Calculated properties

formula	space group	system	method	remark	result	expt.
MgBiVO5	P2_1/c	-	PBEsol	doubtful	hole conductivity effective mass (directional harmonic mean) 3.636 m_0	-
ordered Ge0.5Sn0.5Se2	-	freestanding sheet, in-plane εxx = εyy = +2.4%	PET-OMAD-S (machine-learned potential)	-	lowest Γ-point phonon frequency excluding acoustic modes (imaginary reported as negative) 62.61 cm⁻¹	-
La2RuAlO6	I4/m	ε_[001] = -1.2%, uniaxial	PBE	-	electronic density of states near the Fermi level (within about 0.2 eV) 0.406 states/eV per atom; spin polarisation in the vicinity of the Fermi level -91.99 %; largest on-site spin moment 0.549 Bohr magnetons; E_strain 1.177 meV atom⁻¹; axial stress under uniaxial loading (tensile positive) -2.984 GPa	-
ordered CdS0.5Te0.5	R3m	-	Stillinger-Weber (force field)	-	elastic stiffness coefficient c44 25.60 GPa; Poisson's ratio νH in the Hill approximation 0.272; isotropic aggregate VP 3.906 km s⁻¹; transverse elastic wave velocity in the polycrystal 2.186 km s⁻¹; Debye temperature ΘD from the average sound velocity 235.4 K	-
Li3Ga2	R-3m	-	r2SCAN	doubtful	mean nearest-neighbour distance 2.640 Å; length of lattice vector a 4.312 Å; ⟨dNN⟩ (Ga site, 14-fold coordination) 2.848 Å	a = 4.367, c = 13.896 Å (diffraction)
Hg6ZnSeTe6	R3m	(0001) plane strained biaxially by -1%	PBE	-	calculated electronic band gap 0.00 eV	-
HfSnO4	P2_12_12	-	PBE	-	ΔHf -2.58 eV/atom	-
PbCdSeTe	R3m	ε_[11-20] = +1.5%, uniaxial	PBEsol	-	V/N 27.7 Å³ per atom	-
CsPb2I5	I4/mcm	-	PBE	-	calculated min. direct gap 1.985 eV	-
CuSb4AlTe8	C2/m	ε_[010] = -2%, uniaxial	rev-vdW-DF2	-	longest Sb bond length in the first coordination shell 3.320 Å; average lateral strain 0.642 %	-
w-AlN	-	(0001) plane strained biaxially by +0.5%	MEAM (force field)	-	V/N 10.5 Å³ per atom	unstrained AlN (P63mc): volume = 10.43 Å³/atom (diffraction)
Cd2SeTe	P3m1	-	WC	-	calculated min. direct gap 0.165 eV	-
L12 NbRu3	Pm-3m	-	PBEsol	-	ΔHf -0.12 eV/atom	-
ordered InP0.375As0.625	R3m	-	RPBE	-	calculated electronic band gap 0.00 eV	-
CsCl-type RuSi	Pm-3m	-3% uniaxial strain along [110]	PBEsol	-	lowest Γ-point phonon frequency excluding acoustic modes (imaginary reported as negative) 190.2 cm⁻¹	-
AuSn4	Ccce	+1.2% uniaxial strain along [001]	LDA	-	length of lattice vector a 6.468 Å; lattice constant b 11.63 Å; unit cell dimension c 6.471 Å; ρ_calc 9.166 g/cm^3; mean nearest-neighbour distance 2.844 Å; distance from gold to the closest atom in its first coordination shell 2.844 Å	AuSn4 (Ccce): a = 6.547, b = 11.757, c = 6.496 Å (X-ray diffraction, on the paper's own axes); unstrained AuSn4 (η, PtSn4 type, Aea2): density = 9.2 g/cm³
BaSrTi2O6	P4/mmm	(110) plane strained biaxially by -1%	PBEsol	-	hole conductivity effective mass (directional harmonic mean) 1.189 m_0; E_strain 3.233 meV atom⁻¹; mean in-plane stress σ∥ (positive = tensile) -3.975 GPa	-
BiSbTe3	-	freestanding sheet, in-plane εxx = εyy = +6%	PBE	-	calculated electronic band gap 0.29 eV	-
Sr2NbTiO6	P4/mmm	(001) plane strained biaxially by +1%	PET-OMat-S (machine-learned potential)	-	V/N 13.2 Å³ per atom	-
Sc2InGa2N5	R-3m	(0001) plane strained biaxially by +1.5%	PET-MAD-S 1.6 (machine-learned potential)	-	V/N 11.0 Å³ per atom	-
Sr3SnTi2O9	P-3m1	-	optB86b-vdW	doubtful: it includes the strain energy of another functional's geometry	ΔHf -3.09 eV/atom	-
Pb2TaSnO6	P4/mmm	-	SevenNet-l3i5 (machine-learned potential)	-	lowest Γ-point phonon frequency excluding acoustic modes (imaginary reported as negative) -114.8 cm⁻¹	-
KGe2Br5	I4/mcm	-	r2SCAN	-	ΔHf -1.05 eV/atom	-
HfWN2	P3m1	-	PW91	-	electronic density of states near the Fermi level (within about 0.2 eV) 0.254 states/eV per atom; avg. Fermi velocity vF 2.297 10⁵ m/s	-
TaMoCo6	P4/mmm	(001) plane strained biaxially by +4.5%	EAM (force field)	-	E_strain 6.472 meV atom⁻¹; mean in-plane stress σ∥ (positive = tensile) 1.564 GPa	-
MgAlSe2I	P2/m	[001], [010] shear strain component = +3.6%	GW (G0W0@PBEsol)	-	calculated electronic band gap 2.11 eV	-
SrHfSb2Te2	P4mm	-0.75% biaxial strain in the (100) plane	PBEsol	-	unit cell dimension c 9.208 Å; ρ_calc 7.716 g/cm^3; mean nearest-neighbour distance 3.039 Å; distance from strontium to the closest atom in its first coordination shell 3.246 Å; longest Sr bond length in the first coordination shell 3.492 Å; strain along the (100) plane normal 0.892 %	-
FeCoO3	R-3	-	PET-OMat-S (machine-learned potential)	-	V/N 9.6 Å³ per atom	-
TaAl	P4/mmm	-	PBEsol	-	V/N 16.4 Å³ per atom	-
ZrSnTe	P4/nmm	-	PBE	-	lowest Γ-point phonon frequency excluding acoustic modes (imaginary reported as negative) 75.99 cm⁻¹	-
YScSi2O7	C2	+1% biaxial strain in the (010) plane	PBEsol	-	longest Y bond length in the first coordination shell 2.403 Å; strain along the (010) plane normal -1.022 %	-
ordered Si0.5Sn0.5	P3m1	-	PW91	-	elastic stiffness coefficient c33 117.5 GPa; elastic stiffness coefficient c44 33.64 GPa; Poisson's ratio νH in the Hill approximation 0.228; Vickers hardness (empirical model) 5.636 GPa; isotropic aggregate VP 4.960 km s⁻¹; transverse elastic wave velocity in the polycrystal 2.944 km s⁻¹	-